## ordered GaP0.8Sb0.2 [No. 8], tin at the gallium position (site 3 of 5), 1 out of 15
hybrid DFT (HSE06) results
remark: doubtful: it includes the strain energy of another functional's geometry
substitutional energy: 2.1 eV

## YLuLa6O2 [No. 51]
DFT (r2SCAN) results
lattice parameter along the a axis: 7.325 angstrom
b lattice parameter: 5.175 angstrom
c: 14.64 angstrom
density: 6.759 g/cm³
average distance from each atom to its closest neighbor: 2.799 angstrom
average distance d_avg from Y to the 12 nearest atoms: 3.668 angstrom

## Ni6AuZn5 [P2/m], (001) surface, 12.5 Å film
hybrid DFT (HSE06) results
theoretical VBM–CBM gap: 0.0 eV

## Mg2RhSi [P63/mmc], (10-10) surface, 10.8 Å film
HISS results
theoretical VBM–CBM gap: 0.0 eV

## ordered HfS1.6Se0.4 [No. 12], nanosheet, 1 ML
r2SCAN+rVV10 results
formation enthalpy: -1.7 eV per atom

## NiAgCu6 [No. 6], neutral silver vacancy, 32-atom supercell, referenced to the pure elements
PET-OMat-S (machine-learned potential) results
formation energy: 0.5 eV

## MnPd2O6 [No. 162]
OFR2 results
net magnetization: 0.3 Bohr magnetons per atom

## Fe4Co3 [No. 139]
DFT (PBEsol) results
aggregate shear-wave velocity VS: 3.400 km s⁻¹
θD^el: 508.0 K

## Ca2AgCu2 [No. 15]
MACE-MPA-0 (machine-learned potential) results
remark: without LO-TO splitting
highest Γ-point phonon frequency: 179 cm^-1

## Ta3MnGa2C2 [No. 156]
DFT (PBEsol) results
remark: doubtful
cell spin magnetic moment: 4.487 μ_B

## CoCu3 [C2/m]
WC results
remark: doubtful: it includes the strain energy of another functional's geometry
formation enthalpy: 0.1 eV per atom

## BiTaO4 [No. 8], (0 1 0)-oriented surface, 3.9 Å slab
hybrid DFT (HSE06) results
theoretical minimum vertical band gap: 4.657 eV
experiment: bulk BiTaO4 (P-1): band gap = 2.77 eV (powder, UV-visible diffuse reflectance)

## Sn2Si4GeC [No. 6]
DFT (PBEsol) results
electronic DOS in a window of about ±0.4 eV centered on the Fermi energy: 0.169 states/eV per atom
E_mix (ref. Sn2Ge5C and Sn2Si5C, both Pm): -8.176 meV per atom

## MnGa3 [No. 69]
hybrid DFT (HSE06) results
isotropic aggregate VP: 3.907 km s⁻¹
aggregate shear-wave velocity VS: 2.136 km s⁻¹
θD^el: 277.1 K

## Pb2CdSeTe2 [P3m1], neutral Te vacancy (next to 3 Cd and 3 Pb), 24-atom cell
DFT (r2SCAN) results
average displacement of first-nearest-neighbor atoms away from the defect site: -0.029 angstrom
largest atomic shift in the host crystal: 0.368 angstrom

## CoTl2GeO6 [No. 146], lead at the thallium position (site 2 of 2), 1 out of 8
DFT (r2SCAN) results
largest atomic spin magnetic moment: 2.708 μ_B